Computed values

Q: What does r2SCAN meta-GGA give for C1 Si1 V1 Zr1 [P4/mmm, no. 123]?
A: The density of states within about 0.2 eV of the Fermi level is 0.593 states/eV per atom and the mean Fermi velocity is 3.309 10⁵ m/s.

Q: What does AM05 give for Rb [Im-3m, no. 229] (pressure: 6 GPa)?
A: The density of states within about 0.2 eV of the Fermi level is 0.928 states/eV per atom, the mean Fermi velocity is 5.560 10⁵ m/s, the Drude plasma energy (mean over directions) is 4.161 eV and the resistivity times mean free path, ρλ (mean over directions) is 16.62 10⁻¹⁶ Ω m².
When Rb (Im-3m) at ambient pressure is measured, the plasma energy is 3.65 eV (from optical plasma edge, core polarisation neglected).

Task: estimate the DFT-LDA result for Cr2B [I4/mcm].
Answer: density of states within about 0.2 eV of the Fermi level 0.848 states/eV per atom

Task: estimate the RPBE result for C1 N2 Nb2 V1 [I4/mmm, no. 139] (in the unit cell of ZrNb2CN2).
Answer: density of states within about 0.2 eV of the Fermi level 0.598 states/eV per atom

Task: estimate the r2SCAN meta-GGA result for Ti2InN MAX phase.
Answer: density of states within about 0.2 eV of the Fermi level 0.540 states/eV per atom

Q: What does DFT (PBE) give for Lu1 S1 [Fm-3m, no. 225] (in the unit cell of ScS)?
A: The density of states within about 0.2 eV of the Fermi level is 0.378 states/eV per atom and the mean Fermi velocity is 10.20 10⁵ m/s.

Q: What does SCAN give for α-Sn [Fd-3m] (-2.4% uniaxial strain along [110])?
A: The density of states within about 0.2 eV of the Fermi level is 0.080 states/eV per atom.

Task: estimate the DFT (PBE) result for ordered Nb0.5Ta0.5Co3 [P-6m2, no. 187].
Answer: density of states within about 0.2 eV of the Fermi level 0.997 states/eV per atom

Q: What does DFT-LDA give for CsCl-type YAg?
A: The density of states within about 0.2 eV of the Fermi level is 0.656 states/eV per atom and the mean Fermi velocity is 5.448 10⁵ m/s.

Task: estimate the r2SCAN meta-GGA result for VGa2 [P6/mmm].
Answer: density of states within about 0.2 eV of the Fermi level 0.684 states/eV per atom, mean Fermi velocity 2.868 10⁵ m/s, Drude plasma energy (mean over directions) 3.753 eV, Drude plasma energy (in the basal plane) 3.407 eV, Drude plasma energy (along c) 4.362 eV and resistivity times mean free path, ρλ (mean over directions) 13.25 10⁻¹⁶ Ω m²

Q: What does rSCAN give for YAg2 [I4/mmm]?
A: The density of states within about 0.2 eV of the Fermi level is 0.377 states/eV per atom and the mean Fermi velocity is 6.073 10⁵ m/s.

Q: What does DFT (PBEsol) give for B2 Hf1 [P6/mmm, no. 191] (in the unit cell of TiB2)?
A: The density of states within about 0.2 eV of the Fermi level is 0.092 states/eV per atom.

Task: estimate the DFT (PBEsol) result for Hf [Fm-3m].
Answer: density of states within about 0.2 eV of the Fermi level 1.426 states/eV per atom, mean Fermi velocity 4.779 10⁵ m/s, Drude plasma energy (mean over directions) 6.603 eV and resistivity times mean free path, ρλ (mean over directions) 5.892 10⁻¹⁶ Ω m²

Task: estimate the DFT (PBEsol) result for B2 NiGa [Pm-3m] (on the lattice of NiAl).
Answer: density of states within about 0.2 eV of the Fermi level 0.420 states/eV per atom, mean Fermi velocity 7.095 10⁵ m/s and largest spin moment on one atom 0.000 μB

Task: estimate the DFT-LDA result for Na1 Se2 Ti1 [R-3m, no. 166] (in the unit cell of NaTiS2).
Answer: density of states within about 0.2 eV of the Fermi level 0.519 states/eV per atom and mean Fermi velocity 3.674 10⁵ m/s

Q: What does DFT (PBEsol) give for Au1 Y1 [Pm-3m, no. 221] (in the unit cell of YRh)?
A: The density of states within about 0.2 eV of the Fermi level is 0.632 states/eV per atom, the mean Fermi velocity is 6.420 10⁵ m/s, the Drude plasma energy (mean over directions) is 6.222 eV and the resistivity times mean free path, ρλ (mean over directions) is 9.059 10⁻¹⁶ Ω m².

Task: estimate the r2SCAN meta-GGA result for C2 Mo1 Nb1 Ta1 [R3m, no. 160] (in the unit cell of ZrNbMoC2).
Answer: density of states within about 0.2 eV of the Fermi level 0.560 states/eV per atom, Drude plasma energy (mean over directions) 5.555 eV, Drude plasma energy (in the basal plane) 5.277 eV, Drude plasma energy (along c) 6.072 eV, resistivity times mean free path, ρλ (mean over directions) 8.829 10⁻¹⁶ Ω m² and resistivity times mean free path, ρλ (in the basal plane) 9.611 10⁻¹⁶ Ω m²

Q: What does DFT (PBE) give for antifluorite Mg2Sn (pressure: 2 GPa) (remark: doubtful)?
A: The density of states within about 0.2 eV of the Fermi level is 0.070 states/eV per atom.

Task: estimate the r2SCAN meta-GGA result for fcc Pt ((001) biaxial strain, ε = +2.4%).
Answer: density of states within about 0.2 eV of the Fermi level 1.718 states/eV per atom, mean Fermi velocity 4.327 10⁵ m/s, Drude plasma energy (mean over directions) 8.812 eV, Drude plasma energy (in the basal plane) 8.787 eV, Drude plasma energy (along c) 8.860 eV and resistivity times mean free path, ρλ (mean over directions) 3.760 10⁻¹⁶ Ω m²
In experiments on unstrained Pt (Fm-3m), the plasma energy is 5.1 eV and the plasma energy is 6.6 eV (300 K, infrared Drude fit). In experiments on unstrained Pt (fcc, Fm-3m), the plasma energy is 5.15 eV (optical).

Task: estimate the DFT (PBEsol) result for Al1 Co1 Rh1 Ti1 [P4mm, no. 99].
Answer: density of states within about 0.2 eV of the Fermi level 0.626 states/eV per atom, mean Fermi velocity 2.719 10⁵ m/s, shear modulus (Hill average) 73.97 GPa, Young's modulus (Hill average) 197.8 GPa, elastic constant C11 256.3 GPa and elastic constant C12 189.8 GPa

Task: estimate the RPBE result for tetragonal Pt2Si ([100], [001] shear strain component = +2.25%).
Answer: density of states within about 0.2 eV of the Fermi level 0.258 states/eV per atom, mean Fermi velocity 10.33 10⁵ m/s, energy relative to the unstrained cell 1.439 meV/atom and shear stress 1.248 GPa

Task: estimate the r2SCAN meta-GGA result for Ti2HfCN2 [P3m1].
Answer: density of states within about 0.2 eV of the Fermi level 0.355 states/eV per atom

Task: estimate the r2SCAN meta-GGA result for B1 ZrN.
Answer: density of states within about 0.2 eV of the Fermi level 0.327 states/eV per atom, mean Fermi velocity 10.38 10⁵ m/s, Drude plasma energy (mean over directions) 8.914 eV and resistivity times mean free path, ρλ (mean over directions) 6.659 10⁻¹⁶ Ω m²
Experimentally, ZrN (Fm-3m) has a plasma energy of 8.08 eV (film, Drude-Lorentz fit to a published dielectric function).

Task: estimate the DFT-LDA result for hcp Ru (pressure: 6 GPa).
Answer: density of states within about 0.2 eV of the Fermi level 0.725 states/eV per atom and mean Fermi velocity 7.382 10⁵ m/s

Task: estimate the r²SCAN+D4 result for Ba2N [R-3m] (-1.2% biaxial strain in the (0001) plane).
Answer: density of states within about 0.2 eV of the Fermi level 0.539 states/eV per atom and mean Fermi velocity 3.066 10⁵ m/s

Task: estimate the PW91 result for δ-Al3Ni2 (+3% uniaxial deformation along [0001]).
Answer: density of states within about 0.2 eV of the Fermi level 0.274 states/eV per atom and uniaxial stress, positive in tension 7.110 GPa

Task: estimate the r2SCAN meta-GGA result for NbMoCSi [P3m1].
Answer: density of states within about 0.2 eV of the Fermi level 0.671 states/eV per atom, mean Fermi velocity 2.742 10⁵ m/s, Drude plasma energy (mean over directions) 3.502 eV, Drude plasma energy (in the basal plane) 3.444 eV, Drude plasma energy (along c) 3.614 eV and resistivity times mean free path, ρλ (mean over directions) 12.40 10⁻¹⁶ Ω m²

Q: What does DFT (PBEsol) give for RhIrAl2 [P4/mmm]?
A: The density of states within about 0.2 eV of the Fermi level is 0.283 states/eV per atom, the mean Fermi velocity is 4.519 10⁵ m/s, the shear modulus (Hill average) is 105.9 GPa, the Young's modulus (Hill average) is 275.5 GPa, the elastic constant C11 is 338.2 GPa and the elastic constant C12 is 173.0 GPa.

Task: estimate the r2SCAN meta-GGA result for Al1 Ge1 La1 [I4_1md, no. 109] (remark: doubtful).
Answer: density of states within about 0.2 eV of the Fermi level 0.151 states/eV per atom

Task: estimate the DFT (PBEsol) result for NbSiAs [P4/nmm] (-1% biaxial strain in the (001) plane).
Answer: density of states within about 0.2 eV of the Fermi level 0.214 states/eV per atom, Drude plasma energy (mean over directions) 2.087 eV, Drude plasma energy (in the basal plane) 2.197 eV, Drude plasma energy (along c) 1.847 eV, resistivity times mean free path, ρλ (mean over directions) 48.12 10⁻¹⁶ Ω m² and resistivity times mean free path, ρλ (in the basal plane) 42.11 10⁻¹⁶ Ω m²

Q: What does DFT (PBEsol) give for B2 CaCd [Pm-3m, no. 221]?
A: The density of states within about 0.2 eV of the Fermi level is 0.653 states/eV per atom, the mean Fermi velocity is 6.995 10⁵ m/s, the shear modulus (Hill average) is 21.32 GPa, the Young's modulus (Hill average) is 53.45 GPa, the elastic constant C11 is 51.08 GPa and the elastic constant C12 is 28.65 GPa.

Task: estimate the DFT (PBE) result for C1 Hf1 Mo1 [P3m1, no. 156].
Answer: density of states within about 0.2 eV of the Fermi level 0.652 states/eV per atom and mean Fermi velocity 2.181 10⁵ m/s